First-principles data

We ran GGA-PBE on A15 Nb$_3$Pb (space group Pm-3n) (remark: doubtful) and found that its N(E) within ~0.4 eV of E$_F$ is 1.070 states/eV per atom.
When Hg$_{\mathrm{Au}}$ in Li$_2$AuCd (space group Fm-3m) (25% Hg doping) is calculated with PW91 (remark: doubtful), the N(E) within ~0.4 eV of E$_F$ is 0.332 states/eV per atom.
When As$_{\mathrm{Se}}$ (site 1 of 3) in Ti$_2$ZrS$_3$Se$_3$ (space group P3m1) (8.33% As doping) is calculated with LDA, the N(E) within ~0.4 eV of E$_F$ is 0.315 states/eV per atom.
When a (11-20) slab of CoAl$_3$ (space group R-3m) (5.6 Å slab) is calculated with GGA-PBEsol, the N(E) within ~0.2 eV of E$_F$ is 0.691 states/eV per atom, the spin polarization around the Fermi energy is -30.87 % and the maximum site-projected spin moment is 1.076 μB.
When K$_2$S (space group Fm-3m) is calculated with HSEsol, the calculated E$_{gap}$ is 3.23 eV.
We ran rev-vdW-DF2 on a nanosheet of WO$_2$ (space group P6$_3$/mmc) (3-layer-thick film) and found that its IP is 6.42 eV.
When a 2D form of Al4TeSeS2 is calculated with r²SCAN (remark: doubtful), the conduction band minimum below the vacuum level is 3.78 eV.
When a (110) slab of Fe$_2$Co$_3$Al (space group P4/mmm) (4.0 Å slab) is calculated with GGA-PBE, the work function is 4.72 eV.
We ran LDA on Ni$_{\mathrm{Co}}$ in marcasite-type CoTe$_2$ (12.5% Ni doping) (remark: doubtful) and found that its total spin magnetic moment of the cell is 0.000 μB.
We ran GGA-PBE on B20 RuSi and found that its atomic volume is 13.3 A^3/atom.
We ran rVV10 on MgHgTe$_2$ (space group R3m) (remark: doubtful: it includes the strain energy of another functional's geometry) and found that its formation energy is -0.43 eV atom⁻¹.
We ran MACE-MPA-0 (machine-learned potential) on Ni$_8$SnGeSi$_6$ (space group Amm2) (remark: doubtful: it relaxed to a cell whose proportions differ from the given one's by over 8%) and found that its formation energy is -0.33 eV atom⁻¹.
When a (11-20) slab of AuAlO$_2$ (space group R-3m) (5.8 Å slab) is calculated with GGA-PBEsol, the IP is 4.76 eV.
We ran GGA-PBEsol on the (010) surface of GaNbO4 (space group Cmmm) (13.4 Å film) and found that its surface energy is 0.29 J/m^2.
When LaY$_3$Al$_4$O$_{12}$ (space group Im-3m) is calculated with SevenNet-0 (machine-learned potential) (remark: doubtful: the cell and its end members may not have kept one structure), the mixing energy relative to LaAlO$_3$ and YAlO$_3$ in the Pm-3m structure is 1.601 meV per atom.
We ran PET-OMat-S (machine-learned potential) on a (001) slab of Pd$_2$TeS$_3$ (space group P2$_1$) (18.6 Å slab) (remark: doubtful: the cells may differ in a second way, such as a distortion that only some of them made, so their differences needn't come from the stated change) and found that its surface energy is -0.40 J/m^2.
When the (11-20) surface of SnGe4STe4 (space group R3m) (4.2 Å film) is calculated with r²SCAN, the IP is 4.71 eV.
When Ca$_{\mathrm{Pb}}$ in PbFe$_2$ZrO$_6$ (space group R3) (1 out of 4) is calculated with GGA-PBE, the total spin magnetic moment of the cell is 0.000 μB and the maximum site-projected spin moment is 3.738 μB.
We ran PBEsol0 on In$_4$AlP$_2$As$_3$ (space group I-4m2) and found that its calculated E$_{gap}$ is 1.78 eV.
When the (001) surface of SnSiO4 (space group P-421m) (11.9 Å film) is calculated with GGA-PBEsol, the surface energy is 2.54 J/m^2.
When N$_{\mathrm{C}}$ in rock salt TaC (space group Fm-3m) (1 out of 16) is calculated with optB88-vdW, the N(E) within ~0.4 eV of E$_F$ is 0.306 states/eV per atom.
We ran r2SCAN+rVV10 on neutral Ti$_{\mathrm{Co}}$ (site 2 of 2) in TiMoCo$_6$ (space group P-6m2) (24-atom host supercell, chemical potentials taken from the elemental phases) (remark: doubtful: it includes the strain energy of another functional's geometry) and found that its defect formation enthalpy ΔH$_f$ is -0.75 eV.
When a nanosheet of TiSnS$_4$ (space group C2/m) (1-layer) is calculated with PBE+D3(BJ), the cleavage energy E$_{cl}$ is 0.39 J/m^2.
When Pb$_{\mathrm{Bi}}$ in demicheleite-(Br) (BiSBr) (space group Pnma) (25% Pb doping) is calculated with PBE+D3(BJ), the length of lattice vector a is 8.298 Å, the cell length b is 4.063 Å, the lattice parameter c is 9.507 Å, the average nearest-neighbor distance at the 5-coordinate dopant site is 2.886 Å and the volumetric strain based on volume per atom is -0.089 %.
We ran PET-MAD-S 1.6 (machine-learned potential) on In$_3$GaP$_2$Sb$_2$ (space group Fmm2) and found that its G$_{VRH}$ is 27.23 GPa, its Young's modulus (Voigt–Reuss–Hill average) is 69.99 GPa, its maximum zone-centre vibrational frequency of the computational cell is 304.4 cm⁻¹, its mixing energy relative to In$_2$PSb and Ga$_2$PSb in the P-4m2 structure is 8.377 meV per atom, its Poisson's ratio (Hill) is 0.285 and its empirical-model Hv is 4.112 GPa.
In the lab, the (111) surface of Cu2O (Pn-3m) shows an ionisation energy of 5.78 eV ((111) face, 90 K, 6 eV laser photoemission). We ran GGA-PBEsol on a (111) slab of cuprite Cu$_2$O (4.8 Å slab) and found that its IP is 5.20 eV.
When Cd$_{\mathrm{Al}}$ (site 1 of 7) in Al$_{13}$Os$_4$ (space group C2/m) (7.69% Cd doping) is calculated with WC, the N(E) within ~0.4 eV of E$_F$ is 0.273 states/eV per atom.
We ran GGA-PBE on Au$_{\mathrm{Al}}$ in L12 TaAl$_3$ (1 out of 24) and found that its N(E) within ~0.4 eV of E$_F$ is 0.558 states/eV per atom.
We ran GGA-PBEsol on Ge$_{\mathrm{P}}$ in thortveitite-type Mg$_2$P$_2$O$_7$ (16.7% Ge doping) and found that its length of lattice vector a is 6.425 Å, its cell length b is 8.381 Å, its lattice parameter c is 4.605 Å, its average nearest-neighbor distance at the 4-coordinate dopant site is 1.746 Å and its volumetric strain based on volume per atom is 2.721 %.
When CrTaO4 (space group Cmmm) is calculated with GGA-PBE, the N(E) within ~0.2 eV of E$_F$ is 0.095 states/eV per atom, the spin polarization around the Fermi energy is 98.18 % and the maximum site-projected spin moment is 2.786 μB.
As measured, SiO2 (amorphous) has an ionisation energy of 9.4 eV. We ran GGA-PBE on the (100) surface of alpha-cristobalite SiO2 (space group P41212) (10.1 Å film) and found that its IP is 6.74 eV.
When the (001) surface of ZrGeO4 (space group I41/a) (10.5 Å film) is calculated with PBE0@PBE, the IP is 9.21 eV.